## rutile TiO2 (P42/mnm), +4.5% uniaxial strain along [110]
PBEsol results
E(ε) − E(0): 23.35 meV per atom
stress along the uniaxial loading direction (positive for tension): 15.64 GPa

## Rb4 S4 Se1 (P-43m), shear strain of +3% between the [110] and [001] directions
PBE results
theoretical minimum direct band gap: 1.467 eV

## Nb1 S4 W1 (P-3m1)
rev-vdW-DF2 results
unit cell dimension a: 3.244 Å
lattice parameter c: 24.51 Å
ρ_calc: 6.021 g cm⁻³
mean nearest-neighbor separation: 2.445 Å

## Ag1 Fe1 Ga4 Se8 (C2)
PBE results
ΔH_f: -0.44 eV/atom

## C2 Si1 V1 (P63mc)
PET-MAD-S 1.6 (machine-learned potential) results
bulk elastic modulus: 217 GPa

## Li2EuSi6O14 (C2)
PBE+U results
unit cell dimension a: 13.93 Å
unit-cell edge length b: 8.116 Å
lattice parameter c: 4.706 Å
cell angle beta (conventional cell): 90.30 °

## 10H-zinc sulphide, uniaxial [11-20] strain of -0.5%
PET-MAD-S 1.6+D3(BJ) (machine-learned potential) results
E(ε) − E(0): 0.170 meV per atom
stress along the uniaxial loading direction (positive for tension): -0.520 GPa

## Cd1 S1 Se1 Zn1 (Pmm2), uniaxial [001] strain of +1.6%
PBE results
lowest optical phonon frequency at Γ (imaginary shown as negative): 60.57 cm^-1

## N3 Nb1 Zr2 (Cmcm)
PBEsol results
remark: doubtful: it includes the strain energy of another functional's geometry
E − E(I4/mmm ordering): 2.757 meV per atom

## ferrite (iron)
PBE results
atomic volume: 11.4 Å3/atom
experiment: volume 11.78 Å³/atom (298 K, diffraction)

## Mg1 O6 Pb1 Zr2 (P4/mmm)
PBEsol results
ρ_calc: 6.125 g cm⁻³
mean nearest-neighbor separation: 2.207 Å
unit cell dimension a: 4.104 Å
lattice parameter c: 8.208 Å
average Mg-site bond length (12 nearest neighbors): 2.851 Å

## Al1 As3 Bi1 In3 (R3m)
PET-OMat-S (machine-learned potential) results
ΔH_f: -0.14 eV/atom